Computed values

compound & space group & case & method & remark & result & experiment \\
\hline
MgGeN2 & R3m & +2.4% biaxial strain in the (0001) plane, other dimensions held & DFT (PBE) & - & strain energy per atom 13.31 meV atom⁻¹; average in-plane stress (σxx + σyy)/2 (tensile > 0) 7.094 GPa & - \\
AlBN2 & Pm & +5.4% shear strain between [010] and [100] & rev-vdW-DF2 & - & bulk modulus 138 GPa & - \\
wurtzite Si₀.₅Ge₀.₅ & P6₃mc & - & DFT (PBEsol) & - & second-order elastic constant C13 29.00 GPa; second-order elastic constant C33 191.8 GPa; second-order elastic constant C44 45.14 GPa; Poisson's ratio (Voigt–Reuss–Hill average) 0.215; calculated Vickers hardness (empirical relation) 8.629 GPa; polycrystalline longitudinal elastic wave velocity vl 6.318 km s⁻¹ & - \\
KRhO₂ & R-3m & - & DFT (PBEsol) & doubtful & hole effective mass mh* harmonically averaged over directions 8.788 m0 & - \\
cubic SrF₂ & Fm-3m & - & GW (G₀W₀@PBE) & - & calculated VBM–CBM gap 10.21 eV & - \\
ordered In₀.₅Al₀.₅N & R-3m & - & PW91 & - & me* 0.17 m0 & - \\
ordered Hf₀.₂₅Ti₀.₇₅N & P4/mmm & - & DFT (PBE) & - & formation energy per atom -1.72 eV/atom & - \\
Ge3Si & P-4m2 & - & AM05 & - & formation energy per atom 0.02 eV/atom & - \\
Sc₂InN₃ & Immm & - & DFT (PBE) & - & calculated VBM–CBM gap 1.15 eV & - \\
ordered Zn₀.₇₅Hg₀.₂₅Te & P-43m & - & DFT-LDA & doubtful: it includes the strain energy of another functional's geometry & formation energy referenced to the F-43m phases of ZnTe and HgTe 10.96 meV atom⁻¹ & - \\
ScInGaN₃ & P3m1 & - & PW91 & - & me* 0.37 m0 & - \\
cuprite (Cu₂O) & - & at 16 GPa & r2SCAN meta-GGA & - & average volume per atom 11.6 Å³/atom & Cu2O (Pn-3m) at ambient pressure: volume = 12.97 Å³/atom (diffraction) \\
matlockite-type LaOCl & - & - & PET-OMAD-S (machine-learned potential) & without LO-TO splitting & highest Γ-point phonon frequency 387 cm^-1 & - \\
NaMgAs & P4/nmm & - & DFT (PBEsol) & - & calculated VBM–CBM gap 1.01 eV & - \\
YAl2 & Fd-3m & - & r2SCAN meta-GGA & - & average volume per atom 20.2 Å³/atom & - \\
rock-salt PbSe & Fm-3m & +2.25% biaxial strain in the (001) plane & WC & doubtful: the gap is so narrow that the bands may be inverted & me* 0.10 m0 & unstrained PbSe (Fm-3m): electron mass = 0.07 m_e (300 K) \\